First-principles data

- bct Sn (space group I4/mmm): r²SCAN+SOC average volume per atom 27.2 Å3/atom [measured: volume = 29.51 Å³/atom (diffraction)]
- ScBiSb₂Se₆ (space group Cm), ultrathin sheet, 1L: rVV10 (remark: doubtful) ionization energy 5.48 eV
- LaIrZn, film, in (112̄0) orientation,, thickness ≈ 11 Å: optB88-vdW work function φ 3.01 eV
- Rb₂MnHgCl₆ (space group R3̄): r²SCAN+rVV10 (remark: not the ground state) largest atomic spin magnetic moment 4.500 Bohr magnetons
- NbW3S6Se2 (space group P-6m2), neutral S vacancy (site 1 of 3), 36-atom cell: GFN1-xTB (tight binding) electronic DOS in a window of about ±0.4 eV centered on the Fermi energy 0.354 states/eV per atom
- Y5AgCu2 (space group I4/mcm), neutral Cu-on-Y antisite (12-fold site), 32-atom cell: r2SCAN electronic DOS in a window of about ±0.4 eV centered on the Fermi energy 1.070 states/eV per atom
- Y₂Sn₃Sb (space group I4₁/amd), neutral yttrium vacancy, 24 atoms per supercell, pure elements as reference: PBEsol E_form 3.43 eV
- PtCd₂Ag₂ (space group Cm): WC (remark: doubtful: it includes the strain energy of another functional's geometry) E_mix (ref. PtAg₄ and PtCd₄, both I4/m) -65.00 meV/atom